DFT results

Experiment gives Sb (R-3m) a volume of 29.96 Å³/atom (4 K, diffraction). We ran DFT-PBE on A7 elemental antimony and found that its atomic volume is 31.8 Å3/atom.
We ran PBE+D3(BJ) on Re1 S1 Te1 (P$\bar{6}$m2) (at a pressure of 8 GPa) (remark: doubtful) and found that its net magnetic moment μ is 0.06 μB per atom.
When LuMnNi$_{4}$In$_{2}$ intermetallic (R$\bar{3}$m) ((0001)-plane biaxial strain: -0.8%) is calculated with DFT-PBE, the atomic volume is 15.1 Å3/atom.
Measurements on CuIr2S4 (Fd-3m) find a volume of 17.05 Å³/atom (295 K, diffraction). We ran DFT (LDA) on thiospinel CuIr$_{2}$S$_{4}$ (Fd$\bar{3}$m) and found that its atomic volume is 16.5 Å3/atom.
When platinum gold zinc germanide (PtAuZn$_{2}$Ge$_{2}$) (R3m) is calculated with DFT (r2SCAN), the electronic density of states near the Fermi level (within about 0.2 eV) is 0.363 states/eV per atom.
When ordered AlAs$_{0.5}$Sb$_{0.5}$ (P$\bar{4}$m2) ((001)-plane biaxial strain: -1%) is calculated with DFT-PBE, the lowest ω$_{opt}$(Γ) (< 0 if imaginary) is 77.05 cm-1.
We ran LAK on manganese aluminum antimonide (Mn$_{2}$AlSb) (P2$_{1}$) and found that its net magnetic moment μ is 1.39 μB per atom.
When Pd$_{2}$AuAg intermetallic (C2/m) is calculated with vdW-DF-cx, the bulk modulus B is 164 GPa.
We ran DFT (LDA) on Br2 Cl1 Cs1 Pb1 (P4/mmm) ((110)-plane biaxial strain: -2%) (remark: without LO-TO splitting) and found that its top zone-centre optical mode is 187 cm-1.
When InP (zinc blende, F-43m) at ambient pressure is measured, the highest zone-centre phonon is 302 cm⁻¹ (confocal micro-Raman). When indium(III) phosphide (P6$_{3}$mc) (at a pressure of 10 GPa) is calculated with DFT-PBE (remark: without LO-TO splitting), the top zone-centre optical mode is 372 cm-1.
We ran RPBE on HfZrN2 (P-6m2) and found that its atomic volume is 12.1 Å3/atom.
When cesium silver scandium chloride (Cs$_{2}$AgScCl$_{6}$) (P$\bar{3}$m1) is calculated with DFT-PBE, the m$_{e}$* is 2.13 m_0.
When hafnium zirconium titanium nitride (Hf$_{2}$ZrTi$_{2}$N$_{5}$) (Imm2) ((100)-plane biaxial strain: -0.8%) is calculated with DFT (LDA), the atomic volume is 10.4 Å3/atom.
When ordered Ge$_{0.5}$Si$_{0.5}$O$_{2}$ (F$\bar{4}$3m) is calculated with DFT-PBE, the isotropic Poisson ratio (VRH) is 0.355, the polycrystalline longitudinal sound velocity is 8.727 km/s, the v$_{t}$ (polycrystal) is 4.140 km/s and the Debye temperature from elastic wave velocities is 517.8 K.
Measurements on unstrained CdS (wurtzite, P63mc) find a band gap of 2.5 eV. We ran PBE+D3 on wurtzite cadmium(II) sulfide (P6$_{3}$mc) (-1.2% [0001] uniaxial strain) and found that its computed energy band gap is 1.22 eV.
When Sr3HfTi2O9 (P-3m1) (+3% biaxial strain in the (0001) plane) is calculated with DFT-PBEsol (remark: without LO-TO splitting), the top zone-centre optical mode is 802 cm-1.
When w-BN (P63mc) (-2.4% biaxial strain in the (0001) plane) is calculated with DFT-PBE, the out-of-plane strain normal to (0001) is 0.282 %.
When Be1 Br1 Cl1 (Pbam) (-3% [001] uniaxial strain) is calculated with MACE-MPA-0+D3(BJ) (machine-learned potential), the atomic volume is 24.9 Å3/atom.
When molybdenum vanadium sulfide (MoVS$_{4}$) (P$\bar{6}$m2) is calculated with rev-vdW-DF2, the electronic density of states near the Fermi level (within about 0.2 eV) is 0.344 states/eV per atom, the spin polarization around the Fermi energy is -32.91 % and the maximum atom-resolved spin moment is 0.648 μ_B.
When Ba2 I2 O1 (Ibam) ((001)-plane biaxial strain: -0.75%) is calculated with DFT-PBE, the atomic volume is 37.0 Å3/atom.
We ran DFT (LDA) on Pb2SSe (P4/mmm) and found that its atomic volume is 25.8 Å3/atom.
When macedonite (lead titanium oxide) (at a pressure of 4 GPa) is calculated with GLLB-SC, the direction-averaged hole mass m$_{h}$ (harmonic mean) is 0.570 m_0.
When ordered FeSe$_{0.5}$Te$_{0.5}$ (P$\bar{6}$m2) (-1.5% [1$\bar{1}$00] uniaxial strain) is calculated with SevenNet-l3i5 (machine-learned potential), the total energy per atom referenced to zero strain is 1.279 meV atom⁻¹ and the applied uniaxial stress (σ > 0 for tension) is -1.616 GPa.
We ran DFT-PBE on lanthanum lutetium aluminum oxide (LaLuAl$_{2}$O$_{6}$) (P$\bar{3}$m1) (remark: without LO-TO splitting) and found that its top zone-centre optical mode is 848 cm-1.